1. BaCdO2 (R-3m, no. 166): r²SCAN+rVV10 magnetic moment 0.00 μB per atom
2. Sr2Be2AsP3 (Imm2), temperature: 300: Boltzmann equation in PET-OMAD (on a structure that the potential relaxed and DFT didn't) mean lattice thermal conductivity at 300 K by the Boltzmann equation in a learned potential 5.80 W/(m K), lattice thermal conductivity in its best direction at 300 K by the Boltzmann equation in a learned potential 8.30 W/(m K), lattice thermal conductivity in its worst direction at 300 K by the Boltzmann equation in a learned potential 2.60 W/(m K), ratio of the best direction's lattice thermal conductivity to the worst's at 300 K by the Boltzmann equation in a learned potential 3.17, mean lattice thermal conductivity with one isotope of each element at 300 K by the Boltzmann equation in a learned potential 5.80 W/(m K), mean width of the phonons, as a share of their frequency, at 300 K by the Boltzmann equation in a learned potential 1.5 %
3. BaRuP (P4/nmm, no. 129): optB86b-vdW density 5.64 g/cm³, energy above competing phases -5 meV/atom, states at Fermi level 0.68 per eV per atom
4. LuAl(BO3)2 (R-3): PBE0 volume 9.5 Å³ per atom
5. Cs2CaCl4 (I4/mmm, no. 139): r²SCAN+rVV10 volume 34.8 Å³ per atom
6. Bi2Se3 (bismuth selenide) (Imm2, no. 44): r²SCAN+rVV10 formation energy -0.36 eV per atom; vs expt.: Bi2Se3 (R-3m): formation enthalpy = -145.5 kJ/mol, or -0.3016 eV/atom (298.15 K, selected average of experimental determinations)
7. cubic Laves phase CaAl2: DFT (PBEsol) phonon-limited resistivity at 300 K 10.4 μΩ cm
8. Na3VTe4 (I-43m): HSE06 hybrid DFT theoretical least direct gap 0.82 eV
9. As2Se3 (R-3m): rev-vdW-DF2 volume 23.2 Å³ per atom; vs expt.: As2Se3 (P21/c): volume = 25.62 Å³/atom (diffraction)
10. BaSr2GaS4Cl (I4/mcm): DD-r²SCANH with spin-orbit coupling theoretical band gap 4.89 eV
11. TlSe-type thallium indium ditelluride: HSE06 hybrid DFT theoretical band gap 0.96 eV; vs expt.: band gap = 0.86 eV (indirect)
12. Zr5Tl3Sn (P63/mcm, no. 193): r2SCAN meta-GGA magnetic moment 0.00 μB per atom
13. FeP4 (iron tetraphosphide) (P21/c, no. 14): DFT (PBE) electron effective mass 1.01 electron masses
14. KW2O6 (Fd-3m, no. 227): r2SCAN meta-GGA magnetic moment 0.11 μB per atom
15. Sr2Pt4As3 (I-4m2, no. 119): r²SCAN, for the best-conducting or the mean polarisation energy of the lowest plasmon for the best-conducting or the mean polarisation 14.36 eV
16. CsCu2ICl2 (P21/m, no. 11): r²SCAN+rVV10 static dielectric constant 6.1
17. Sn2(BF4)Cl3 (P31m, no. 157): the Bethe-Salpeter equation (on r²SCAN's bands) binding energy of the lowest singlet exciton by the Bethe-Salpeter equation 0.369 eV, height of the first bright exciton above the lowest singlet 0.000 meV, total oscillator strength of the first bright exciton 0.69 per nm³
18. Na2PtH4 (I4/mmm, no. 139): r2SCAN meta-GGA volume 11.2 Å³ per atom
19. α-SnO (P4/nmm): r²SCAN+rVV10 magnetic moment 0.00 μB per atom
20. ZrAs2 (zirconium diarsenide) (P4/nmm, no. 129): r²SCAN, harmonic lowest optical phonon at Γ (negative if imaginary) by r2SCAN 68 cm⁻¹, highest phonon at Γ without the LO shift by r2SCAN 222 cm⁻¹, lowest phonon among the waves that double the cell (negative if imaginary) by r2SCAN 32 cm⁻¹, most imaginary phonon (negative, or 0 if there is none) by r2SCAN 0 cm⁻¹, top of the phonon spectrum by r2SCAN 230 cm⁻¹, mean phonon frequency by r2SCAN 162 cm⁻¹; vs expt.: ZrAs2 (orthorhombic PbCl2-type, Pnma): highest zone-centre phonon = 276 cm⁻¹ (single crystal, 300 K, polarised Raman scattering)
21. SrNiSb (P-6m2, no. 187), compare: mixture: LDA against the same mixture energy in LDA above the mixture of its competing phases 27 meV per atom
22. SmAgS2 (R-3m, no. 166): r²SCAN+rVV10 (remark: 4f levels left out) theoretical least direct gap 2.42 eV
23. InNbO3 (R-3, no. 148): r²SCAN+rVV10 magnetic moment 0.00 μB per atom
24. Zr8Ti2Sb7 (P-31m, no. 162): r²SCAN, from the Fermi surface mean plasma frequency 2.06 eV